{"compound": "Ti3Ta6O14", "space_group": "#2", "method": "r²SCAN+U", "remark": "the magnetic order is undecided", "largest atomic moment [μB]": 0.72, "magnetisation [T]": 0.04, "size of the spin polarisation at Fermi level [%]": 0.00, "lead of parallel spins over the best other order [meV per magnetic atom]": -3}
{"compound": "WFeSi", "space_group": "#216", "system": "temperature: 300", "method": "r²SCAN+rVV10", "lattice thermal conductivity in its best direction at 300 K by the Boltzmann equation in r2SCAN [W/(m K)]": 40.68, "mean lattice thermal conductivity with one isotope of each element at 300 K by the Boltzmann equation in r2SCAN [W/(m K)]": 41.90, "share of the heat-carrying phonons' scattering that is by four-phonon collisions at 300 K by the Boltzmann equation in r2SCAN [%]": 1.5, "free path beyond which half of the heat is carried at 300 K by the Boltzmann equation in r2SCAN [nm]": 163.3, "lattice thermal conductivity along a at 300 K by the Boltzmann equation in r2SCAN [W/(m K)]": 40.68, "lattice thermal conductivity along b at 300 K by the Boltzmann equation in r2SCAN [W/(m K)]": 40.68}
{"compound": "AgThPa2N5", "space_group": "#160", "method": "r2SCAN meta-GGA", "density [g/cm³]": 9.78, "energy above competing phases [meV/atom]": 158, "cohesive energy [eV/atom]": 6.52}
{"compound": "Hf5Tc3O", "space_group": "#123", "method": "DFT (PBEsol)", "formation energy [eV per atom]": -0.89}
{"compound": "ErCoGe", "space_group": "#189", "system": "double counting: fixed, bands: r2scan, kelvin: 600", "method": "r²SCAN+DMFT at 600 K with a fixed double counting", "remark": "with mostly assumed scattering", "paramagnet's electronic thermal conductivity at 600 K by DMFT [W/(m K)]": 11.0}
{"compound": "Ba4Mn3O10", "space_group": "#64", "system": "temperature: 300", "method": "r²SCAN+U", "remark": "without scattering by spins", "lattice thermal conductivity in its best direction at 300 K by the Boltzmann equation in r2SCAN+U [W/(m K)]": 4.13, "mean lattice thermal conductivity with one isotope of each element at 300 K by the Boltzmann equation in r2SCAN+U [W/(m K)]": 3.16, "lattice thermal conductivity along a at 300 K by the Boltzmann equation in r2SCAN+U [W/(m K)]": 4.13, "lattice thermal conductivity along b at 300 K by the Boltzmann equation in r2SCAN+U [W/(m K)]": 2.36, "lattice thermal conductivity along c at 300 K by the Boltzmann equation in r2SCAN+U [W/(m K)]": 2.96}
{"compound": "CsUO3", "space_group": "#221", "method": "r2SCAN meta-GGA", "largest atomic moment [μB]": 0.95, "magnetisation [T]": 0.00, "lead of parallel spins over the best other order [meV per magnetic atom]": -15}
{"compound": "cadmium aluminum sulfide (CdAl2S4)", "space_group": "#74", "observed": "CdAl2S4 (I-4): volume = 22.82 Å³/atom (diffraction)", "method": "r²SCAN, at 300 K with vibrations", "volume at 300 K with vibrations by r2SCAN [Å³ per atom]": 24.30}
{"compound": "La2Mn2O7", "space_group": "#227", "system": "temperature: 300", "method": "Boltzmann equation in PET-OMat, on a structure that the potential relaxed and DFT didn't", "mean lattice thermal conductivity at 300 K by the Boltzmann equation in a learned potential [W/(m K)]": 4.74, "lattice thermal conductivity in its best direction at 300 K by the Boltzmann equation in a learned potential [W/(m K)]": 4.74, "lattice thermal conductivity in its worst direction at 300 K by the Boltzmann equation in a learned potential [W/(m K)]": 4.74, "ratio of the best direction's lattice thermal conductivity to the worst's at 300 K by the Boltzmann equation in a learned potential": 1.00, "mean lattice thermal conductivity with one isotope of each element at 300 K by the Boltzmann equation in a learned potential [W/(m K)]": 4.75, "mean width of the phonons, as a share of their frequency, at 300 K by the Boltzmann equation in a learned potential [%]": 2.33}
{"compound": "Ba4YBi2TaO12", "space_group": "P2/m", "method": "an optimally tuned hybrid with spin-orbit coupling", "calculated band gap [eV]": 2.14}
{"compound": "KSbSe2", "space_group": "#15", "method": "r2SCAN meta-GGA", "shear modulus [GPa]": 8, "Young's modulus [GPa]": 21}
{"compound": "xenotime-type scandium(III) phosphate", "system": "temperature: 300", "method": "r2SCAN meta-GGA", "lattice thermal conductivity in its best direction at 300 K by the Boltzmann equation in r2SCAN [W/(m K)]": 22.13, "mean lattice thermal conductivity with one isotope of each element at 300 K by the Boltzmann equation in r2SCAN [W/(m K)]": 16.89, "share of the heat-carrying phonons' scattering that is by four-phonon collisions at 300 K by the Boltzmann equation in r2SCAN [%]": 7.0, "free path beyond which half of the heat is carried at 300 K by the Boltzmann equation in r2SCAN [nm]": 28.4, "lattice thermal conductivity along a at 300 K by the Boltzmann equation in r2SCAN [W/(m K)]": 14.23, "lattice thermal conductivity along b at 300 K by the Boltzmann equation in r2SCAN [W/(m K)]": 14.23}
{"compound": "Li4H", "space_group": "#166", "method": "r2SCAN meta-GGA", "density [g/cm³]": 0.63, "energy above competing phases [meV/atom]": 45, "cohesive energy [eV/atom]": 1.87, "states at Fermi level [per eV per atom]": 0.26}
{"compound": "NaSc3S4", "space_group": "#186", "method": "r²SCAN+rVV10", "net magnetic moment [μB per atom]": 0.00}
{"compound": "ordered AgSe0.5S0.5", "space_group": "#166", "method": "r²SCAN+rVV10", "density [g/cm³]": 7.15, "cohesive energy [eV/atom]": 3.08, "states at Fermi level [per eV per atom]": 0.463}
{"compound": "dicalcium plumbide (Ca2Pb)", "space_group": "#62", "system": "start: HSE06", "method": "G₀W₀@HSE06 with spin-orbit coupling", "margin of the class by G0W0 [eV]": 0.38, "inversion energy by G0W0 (negative if inverted) [eV]": 0.38}
{"compound": "Ta2V4O9", "space_group": "P-3c1", "method": "HSE06 hybrid DFT", "calculated band gap [eV]": 1.83}
{"compound": "V4Mo2C5", "space_group": "C2/m", "system": "spin-orbit: if heavy", "method": "r2SCAN meta-GGA", "logarithmic mean energy of the phonons that couple in r2SCAN, with any correction for spin-orbit coupling [meV]": 34.4, "London penetration depth without defects in r2SCAN, with any correction for spin-orbit coupling [nm]": 70, "coherence length without defects in r2SCAN, with any correction for spin-orbit coupling [nm]": 167, "spread of the superconducting gap over the Fermi surface in r2SCAN, with any correction for spin-orbit coupling [%]": 52, "product of λ and the phonons' mean square energy in r2SCAN, with any correction for spin-orbit coupling [meV²]": 918}
{"compound": "K4HgNiO4", "space_group": "I41/amd", "method": "r²SCAN+U", "bulk modulus [GPa]": 34}
{"compound": "ZnBeSe2", "space_group": "#160", "system": "temperature: 300", "method": "DFT (PBEsol)", "lattice thermal conductivity in its best direction at 300 K by the Boltzmann equation in PBEsol [W/(m K)]": 24.80, "mean lattice thermal conductivity with one isotope of each element at 300 K by the Boltzmann equation in PBEsol [W/(m K)]": 25.37, "share of the heat-carrying phonons' scattering that is by four-phonon collisions at 300 K by the Boltzmann equation in PBEsol [%]": 11.0, "free path beyond which half of the heat is carried at 300 K by the Boltzmann equation in PBEsol [nm]": 117.5, "lattice thermal conductivity along a at 300 K by the Boltzmann equation in PBEsol [W/(m K)]": 24.80, "lattice thermal conductivity along b at 300 K by the Boltzmann equation in PBEsol [W/(m K)]": 24.80}
{"compound": "Bi4Ta6Nb14O13", "space_group": "#123", "method": "r2SCAN meta-GGA", "net magnetic moment [μB per atom]": 0.00}
{"compound": "L10 CoNi", "system": "(001) face", "method": "r2SCAN meta-GGA", "surface energy [J/m²]": 2.66}
{"compound": "BeAl2GeN4", "space_group": "#121", "method": "r2SCAN meta-GGA", "density [g/cm³]": 4.04, "energy above competing phases [meV/atom]": 38, "cohesive energy [eV/atom]": 5.41}
{"compound": "Ba3PbRuO6", "space_group": "#167", "method": "r2SCAN meta-GGA", "shear modulus [GPa]": 43, "Young's modulus [GPa]": 112}
{"compound": "Sr3Mg2CdZn3Sb6", "space_group": "Pnma", "method": "r2SCAN meta-GGA", "shear modulus [GPa]": 15, "Young's modulus [GPa]": 40}
{"compound": "Sr2HgSn", "space_group": "Fm-3m", "system": "temperature: 600, bands: hse06, carriers: electrons, doping: 19", "method": "r²SCAN's bands fitted to HSE06's (with spin-orbit coupling)", "band gap of the bands used, in HSE06 with spin-orbit coupling [eV]": 0.06}
{"compound": "Y3BO", "space_group": "#12", "method": "DFT (PBEsol)", "bulk modulus [GPa]": 77}
{"compound": "Hf3TaAl2C2", "space_group": "#156", "method": "r2SCAN meta-GGA", "shear modulus [GPa]": 119, "Young's modulus [GPa]": 286}
{"compound": "BaMgSnBi", "space_group": "#139", "method": "r²SCAN+rVV10, from the optical spectrum", "plasma energy of the free electrons [eV]": 3.92}
{"compound": "VRuSi", "space_group": "#194", "method": "r2SCAN meta-GGA", "net magnetic moment [μB per atom]": 0.00}
{"compound": "ScNb3O6", "space_group": "#167", "method": "r²SCANh", "formation energy [eV per atom]": -2.97}
{"compound": "AgInTeSe", "space_group": "#9", "method": "r²SCAN+rVV10 with the gap of HSE06, with independent particles", "film's extinction coefficient k at 248 nm": 1.61, "film's refractive index n at 248 nm": 2.75}